First-principles data

Sc6Zr3SO2 (space group C2/m) / r2SCAN / V/N: 19.0 Å^3/atom
SrYAgSTe2 (space group Cmcm) / PBEsol / V/N: 26.6 Å^3/atom
Al4NP2Sb (space group Pmm2) / PBEsol / V/N: 18.7 Å^3/atom
Ti2GaGe3 (space group Pm) / PBEsol / V/N: 15.6 Å^3/atom
SnGe4S3Te2 (space group I4mm) / PBEsol / V/N: 23.5 Å^3/atom
holmium orthovanadate (HoVO4) (space group I41/amd) / PBEsol / V/N: 13.1 Å^3/atom [experiment: volume = 13.30 Å³/atom (diffraction)]
YRuSb2 (space group P4/nmm) / r2SCAN / V/N: 23.1 Å^3/atom
Sc2IrPt (space group P4/mmm) / PBEsol / V/N: 16.8 Å^3/atom
HfZrO4 (space group I41/a) / LAK / V/N: 11.5 Å^3/atom
ordered In0.75Al0.25Sb (space group Fmm2) / PBEsol+D3 / V/N: 33.0 Å^3/atom
Mn2VSi (space group F-43m) / r2SCAN (remark: doubtful) / V/N: 12.2 Å^3/atom
ZrMnZn3Cu (space group R3m) / PET-OMat-S (machine-learned potential) / V/N: 14.9 Å^3/atom
Rb3TaS2Se2 (space group Fmm2) / MACE-MPA-0 (machine-learned potential) / V/N: 35.7 Å^3/atom
W3FeS4 (space group P-1) / MACE-MPA-0 (machine-learned potential) / V/N: 16.6 Å^3/atom
Rb2KRhF6 (space group Fm-3m) / HSE06 / V/N: 18.0 Å^3/atom [experiment: volume = 17.48 Å³/atom (diffraction)]
La2Cu8AlIn (space group Immm) / PBEsol / V/N: 16.4 Å^3/atom
Sr2YCu3O6 (space group P4/mmm) / MACE-MPA-0 (machine-learned potential) / V/N: 14.3 Å^3/atom
BaSrMgSi2O7 (space group P21) / PBEsol / V/N: 14.4 Å^3/atom
SrRh2O6 (space group P-31m) / PBEsol (remark: doubtful) / V/N: 13.4 Å^3/atom
ScNiZnAl (space group Imm2) / PET-OMat-S (machine-learned potential) / V/N: 14.9 Å^3/atom
CoPd3Ni4 (space group I4/mmm) / EAM (force field) / V/N: 12.6 Å^3/atom
Hf5Pd (space group P2/m) / r2SCAN / V/N: 20.6 Å^3/atom
SnSO5 (space group C2/c) / PBEsol / V/N: 13.2 Å^3/atom
TaNb4Fe (space group C2/m) / PET-OMat-S (machine-learned potential) / V/N: 17.1 Å^3/atom
tristrontium aluminate (Sr3Al2O6) (space group I4/mmm) / r2SCAN+D4 / V/N: 12.8 Å^3/atom
TlInTe (space group Cmc21) / PBEsol / V/N: 32.4 Å^3/atom
ZnCd4S4Se (space group P1) / r2SCAN / V/N: 24.8 Å^3/atom
ZrCuGe (space group P4/nmm) / PET-OMat-S (machine-learned potential) / V/N: 16.5 Å^3/atom
AgGaClBr3 (space group P1) / HSE06 / V/N: 35.3 Å^3/atom
VPd2Ag (space group P4/mmm) / r2SCAN / V/N: 15.0 Å^3/atom
Cs2ReFBr5 (space group I4mm) / r2SCAN+D3(BJ) (remark: not the ground state) / V/N: 33.1 Å^3/atom
ordered Mg0.5Zn0.5O (space group Pmmn) / mBEEF / V/N: 9.6 Å^3/atom